Task: estimate the r2SCAN+SOC result for the (101) surface plane of AuAg4 (space group I4/mmm) (8.5-Å-thick slab).
Answer: work function 4.2 eV

Q: What does PBEsol give for the (100) surface plane of VNi2Ga (space group I4/mmm) (5.9-Å-thick slab)?
A: The work function is 4.6 eV.

Q: What does r2SCAN give for the (11-20) surface plane of Co3PdNi2 (space group P3m1) (7.6-Å-thick slab)?
A: The work function is 4.3 eV.

Task: estimate the HISS result for the (100) surface of Y5SnSe4 (space group I4/m) (9.2 Å film).
Answer: work function 2.8 eV

Q: What does HSE06 give for the (010) surface of HfTa2MoC4 (space group C2/m) (7.9 Å film)?
A: The work function is 3.7 eV.

Q: What does PBEsol give for the (001) surface of TiCuB (space group Cmcm) (7.5 Å film)?
A: The work function is 4.1 eV.

Q: What does HISS give for the (110) surface of Nb5In (space group P4/mmm) (9.6 Å film)?
A: The work function is 4.7 eV.

Task: estimate the WC result for a (110) thin film of Hf2Au3Cu (thickness ≈ 7 Å, Ag substituted for the outermost Au).
Answer: work function 4.3 eV

Q: What does SOGGA give for the (11-20) surface plane of HfTi2C2 (space group R-3m) (6.3-Å-thick slab)?
A: The work function is 3.3 eV.

Q: What does r2SCAN+SOC give for the (11-20) surface plane of TaVN (space group P3m1) (7.5-Å-thick slab)?
A: The work function is 3.7 eV.

Task: estimate the HSE06 result for the (110) surface of MgVRu2 (space group P4/mmm) (8.4 Å film).
Answer: work function 4.5 eV

Task: estimate the HSEsol result for the (0001) surface of trigonal Te (space group P3121) (15.9 Å film).
Answer: work function 4.7 eV
As measured, Te (P3121) has a work function of 4.95 eV.

Q: What does PBEsol give for the (110) surface plane of MgTiTa (space group P4/nmm) (6.9-Å-thick slab)?
A: The work function is 4.2 eV.

Q: What does HSE06 give for the (010) surface plane of CoAu5In4 (space group Cm) (6.6-Å-thick slab) (remark: doubtful)?
A: The work function is 4.3 eV.

Q: What does r2SCAN give for the (100) surface plane of SrAgGe3 (space group I4mm) (6.8-Å-thick slab)?
A: The work function is 3.9 eV.

Task: estimate the HSE06 result for a (311) thin film of IrSn2 (thickness ≈ 8 Å, Ge substituted for the outermost Sn).
Answer: work function 4.7 eV